compound; space group; case; method; remark; result; measured
Pd2GeO6; C2/m; sheet, 3 layers; HSE06+D3(BJ); -; calculated band gap 2.98 eV; -
InAl4P3Sb2; Cm; C atom occupying a P lattice site (C_P) (site 3 of 3), 1 in 9; MACE-MPA-0 (machine-learned potential); -; substitutional energy 1.77 eV; -
Ag2SnSiTe4; Fmm2; Al atom occupying a Sn lattice site (Al_Sn), 1 in 4; r2SCAN meta-GGA; -; substitutional energy 0.10 eV; -
VNiP; P-62m; neutral V-on-P antisite (9-fold site), 27-atom cell; HSE06 hybrid DFT; -; density of states N(E) averaged over approximately E_F ± 0.4 eV 0.493 states/eV per atom; -
SbSeCl; P3m1; 2D sheet, 1 layer; HSE12; -; calculated smallest direct gap 2.562 eV; -
ordered Sn0.25Si0.25Ge0.5; Imm2; -; DFT-LDA; doubtful: it includes the strain energy of another functional's geometry; ΔH_f 0.08 eV per atom; -
RbBa2TaO5; Immm; -; HSE06 hybrid DFT; -; calculated band gap 4.82 eV; -
Ni5In2Sn; Cmmm; -; HSE06 hybrid DFT; -; calculated band gap 0.00 eV; -
Sc4AsSe3; I4/mmm; Si substituting for As, 1 in 4; TM; -; density of states N(E) averaged over approximately E_F ± 0.4 eV 0.474 states/eV per atom; -
tricalcium tungstate; R-3; -; r2SCAN+D3(BJ); -; "calculated width of the largest electronic gap close to E_F 3.834 eV; calculated HOMO-LUMO gap 3.834 eV"; Ca3WO6 (P21/c): band gap = 3.6 eV (powder, diffuse reflectance)
Cu6InSn; P-6m2; -; WC; -; density of states N(E) averaged over approximately E_F ± 0.4 eV 0.286 states/eV per atom; -
NaCaCrH6; F-43m; neutral Ca vacancy, 36-atom cell; rMS-RPBEl; -; "M_tot per cell 10 μB; maximum atom-resolved spin moment 2.462 μB"; -